compound; symmetry; case; theory; remark; result; lab value
HfPtSe4; P2/m; -1.2% biaxial strain in the (100) plane; PBE+D3(BJ); -; "strain energy 2.425 meV per atom; average in-plane normal stress (+ tensile, − compressive) -1.315 GPa"; -
fcc Ir; Fm-3m; -; GGA-PBEsol; -; "single-crystal elastic constant C44 283.7 GPa; Poisson's ratio ν_H in the Hill approximation 0.241; longitudinal wave velocity of the polycrystalline aggregate 5.617 km s⁻¹; transverse sound velocity v_t of the polycrystalline aggregate 3.281 km s⁻¹; Θ_D (elastic) 448.5 K"; C44 270 GPa (0 K), Poisson's ratio 0.26, longitudinal speed of sound 5380 m/s (fcc, 293 K), transverse speed of sound 3050 m/s, or 3.05 km/s (fcc), Debye temperature 430 K (fcc)
CrPS₃; C2/m; -; DFT-LDA; -; magnetic moment per atom 0.6 μB per atom; -
KBiTi₂O₆; Fm3̄m; external pressure of 8 GPa; PBE+SOC; -; mean atomic volume 12 Å^3/atom; -
KAlRu₂O₆; Imm2; -; GGA-PBEsol; -; mean atomic volume 11 Å^3/atom; -
In₂Ga₆Se₅S₃; P3m1; -; HSE06@PBE; -; calculated smallest direct gap 1.439 eV; -
WOs₂Al; Fm3̄m; -; GGA-PBEsol; -; E_form -0.1 eV/atom; -
Co₃Fe; Pm3̄m; -; MS2; -; magnetic moment per atom 2.0 μB per atom; -
W₄Mo₃N₇; P6̄m2; +2.4% (112̄0) biaxial strain, out-of-plane dimension fixed; CHGNet 0.3.0 (machine-learned potential); -; "strain energy 27.88 meV per atom; average in-plane normal stress (+ tensile, − compressive) 15.73 GPa"; -
TaRuSi; Ima2; -; rev-vdW-DF2; -; electronic density of states near the Fermi level (within about 0.4 eV) 0.687 states/eV per atom; -
PbGeSi; Imma; -; RPBE; -; mean atomic volume 30 Å^3/atom; -
NbMo₅; Cmmm; -; PET-OMAD-S (machine-learned potential); -; mean atomic volume 16 Å^3/atom; -
Au3Ag2Cu7; P-4m2; -; AM05; doubtful; electronic density of states near the Fermi level (within about 0.4 eV) 0.247 states/eV per atom; -
WPI; -; isolated sheet, +3% in-plane biaxial strain; r2SCAN meta-GGA; doubtful; electronic density of states near the Fermi level (within about 0.2 eV) 0.361 states/eV per atom; -
MgTlH₃; Pm3̄m; +3% (110) biaxial strain, out-of-plane dimension fixed; GGA-PBE; -; calculated smallest direct gap 2.975 eV; -
Y₃ScSi₆N₈O₆; Cm; uniaxial strain ε = +0.5% along [100]; GGA-PBEsol; -; "longest Y bond length in the first coordination shell 2.914 Å; average strain perpendicular to the loading direction -0.114 %"; -
Cr₃FeO₆; R3; biaxially strained by -3% in the (0001) plane; GGA-PBE; -; relative change in the (0001) interplanar spacing 3.172 %; -
Al₃As₂Sb; Imm2; uniaxial strain ε = +1% along [010]; GGA-PBEsol; -; lowest optical phonon frequency at Γ (imaginary shown as negative) 71.63 cm⁻¹; -
FeBi; Cmcm; -; rSCAN; not the ground state; "electronic density of states near the Fermi level (within about 0.4 eV) 0.763 states/eV per atom; maximum atom-resolved spin moment 2.602 μB"; -
Nb3VC2N2; Cm; +1% uniaxial strain along [001]; r2SCAN meta-GGA; -; electronic density of states near the Fermi level (within about 0.2 eV) 0.532 states/eV per atom; -
Sr3Hf2SnO9; P-3m1; -; GGA-PBEsol; -; mean atomic volume 14 Å^3/atom; -
Ti₈CN₇; Cmmm; biaxially strained by +3% in the (001) plane; r2SCAN meta-GGA; -; "electronic density of states near the Fermi level (within about 0.4 eV) 0.414 states/eV per atom; strain energy 32.05 meV per atom; average in-plane normal stress (+ tensile, − compressive) 16.81 GPa"; -
BaZnOS; Cmcm; -3% uniaxial strain along [100]; r2SCAN meta-GGA; -; "strain energy 5.999 meV per atom; uniaxial stress (+ tensile, − compressive) -3.287 GPa"; -
CdHgBr4; -; sheet; rSCAN; -; E_vac − E_VBM 7.4 eV; -